Calculated properties

r²SCAN gives orthorhombic CoGeSn in Cmce a volume of 17 Å^3/atom.
r²SCAN predicts that tetragonal BaCNi in I4/mmm has a crystal density of 5.38 g/cm³, a ΔE vs. competing phases of 343 meV atom⁻¹, an energy of cohesion of 4.55 eV per atom and a density of states at the Fermi energy of 0.52 per eV per atom.
r²SCAN gives tetragonal CoNb₂Pd₉ in I4/mmm a maximum local moment m_max of 2.24 μB, a μ_0M of 0.00 T, a magnitude of the spin polarisation of the Fermi-level density of states of 0.00 % and a FM stabilisation energy against the most favourable competing order of -63 meV per magnetic atom.
r²SCAN gives orthorhombic Cr₃Pd in Cmmm a crystal density of 7.72 g/cm³, an energy of cohesion of 3.61 eV per atom and a density of states at the Fermi energy of 0.585 per eV per atom.
r²SCAN gives orthorhombic CuN₃Si₂ in Cmc2₁ a theoretical band-gap energy of 3.0 eV.
HSE predicts that nitratine (sodium nitrate) has a theoretical minimum direct band gap of 5.45 eV.
HSE predicts that Mn2Al2O7 in P2/m has a theoretical minimum direct band gap of 2.75 eV.
r²SCAN+U+rVV10 predicts that monoclinic CuSe₂O₅ (copper diselenite) in C2/c has a crystal density of 4.64 g/cm³ and a ΔE vs. competing phases of -9 meV atom⁻¹.
r²SCAN gives tetragonal BiCuFO₂ in P4mm a shear modulus μ of 30 GPa and an E of 81 GPa.
AFQMC on cohesion (against r²SCAN) predicts that tetragonal O₂RbTl in I4̄2d has a cohesive energy correction ΔE_coh from AFQMC of 0.05 eV per atom.
r²SCAN gives GaCr2TiN2 in P63/mmc a maximum local moment m_max of 1.99 μB, a μ_0M of 0.00 T, a magnitude of the spin polarisation of the Fermi-level density of states of 0.00 % and a FM stabilisation energy against the most favourable competing order of -26 meV per magnetic atom.
r²SCAN+U gives monoclinic FeLu₄O₁₀Sb in P2₁/c a maximum local moment m_max of 3.78 μB, a μ_0M of 0.00 T and a FM stabilisation energy against the most favourable competing order of -5 meV per magnetic atom.
r²SCAN+rVV10 gives Co2NbMoS6 in C2/m a volume of 16 Å^3/atom.
r²SCAN gives tetragonal Ag₂Ge₃Ti₃ in P4/mmm a volume of 17 Å^3/atom.
Measurements on AlN (P63mc) find a formation enthalpy of -318 kJ/mol, or -1.65 eV/atom (298 K, Kubaschewski thermochemical tables). r²SCAN+rVV10 gives cubic AlN (aluminum nitride) in F4̄3m a heat of formation of -1.7 eV per atom.
r²SCAN predicts that tetragonal Cu₂O₅Ru₂ in P4/mmm has a heat of formation of -0.6 eV per atom.
r²SCAN+rVV10 predicts that Ta2VBi in P4/mmm (no spin) has a crystal density of 12.95 g/cm³, an energy of cohesion of 6.04 eV per atom and a density of states at the Fermi energy of 0.975 per eV per atom.
r²SCAN predicts that monoclinic FeGa₆LiRh₄ in C2/m has a compression modulus of 161 GPa.
r²SCAN predicts that TiMnCo4Ge2 in Amm2 has a shear modulus μ of 93 GPa and an E of 240 GPa.
PET-MAD, harmonic, on a structure that the potential relaxed and DFT didn't gives NbAsO3 in P21 a wavenumber of the lowest-lying q = 0 optical phonon computed with an ML potential (negative for an unstable mode) of 7 cm-1, a highest Γ-point phonon frequency without LO-TO splitting (machine-learning potential) of 887 cm-1, a phonon ω_min over cell-doubling q (ML potential, < 0 if imaginary) of -18 cm-1, a MLIP minimum phonon frequency ω_min (negative if imaginary, otherwise 0) of -18 cm-1 and a MLIP maximum phonon frequency of 912 cm-1.
r²SCAN predicts that ScRh3O6 in Pc has a theoretical band-gap energy of 0.0 eV.
r²SCAN+U gives orthorhombic CoCuInO₄ in Imma a heat of formation of -1.3 eV per atom.
r²SCAN predicts that Sc4FeSe in Pnma has a crystal density of 4.27 g/cm³, a ΔE vs. competing phases of 74 meV atom⁻¹, an energy of cohesion of 4.46 eV per atom and a density of states at the Fermi energy of 0.63 per eV per atom.
the relaxation of a second structure type (r²SCAN) predicts that ScZnIn in F-43m has a change in DFT band gap on transformation to the ZrBeSi-type structure of 0.00 eV and a relative volume change on going to the ZrBeSi-type phase of -7.0 %.
r²SCAN gives triclinic CuMgMo₂N₃ in P1 a crystal density of 7.39 g/cm³, a ΔE vs. competing phases of 91 meV atom⁻¹, an energy of cohesion of 5.14 eV per atom and a density of states at the Fermi energy of 0.17 per eV per atom.
r²SCAN predicts that the (110) surface of V3Mn4Ga in Im-3m has a surface energy of 2.0 J m-2.
When SiZr3 (P42/n) is measured, the formation enthalpy is -52 kcal/mol, or -0.564 eV/atom (single crystal, 298.15 K). the RPA on formation and cohesion (on r²SCAN's orbitals) gives tetragonal SiZr₃ in I4̄ (remark: from hcp Zr) a ΔE_f^RPA of -0.56 eV per atom.
r²SCAN gives the (213̄0) surface plane of hexagonal AlBaNaO₆W in P6₃mc a surface energy of 0.8 J m-2.
GGA-PBEsol predicts that MgNi6Ga in P4/mmm has a crystal density of 8.19 g/cm³, a ΔE vs. competing phases of 55 meV atom⁻¹ and a density of states at the Fermi energy of 0.81 per eV per atom.
r²SCAN gives trigonal Co₂InNi₃ in P3̄m1 a heat of formation of 0.0 eV per atom.
r²SCAN predicts that monoclinic Al₂MnS₅V in P2/m has a shear modulus μ of 20 GPa and an E of 49 GPa.
r²SCAN gives orthorhombic Fe₃Ta in Cmcm (ISPIN = 1) a heat of formation of 0.5 eV per atom.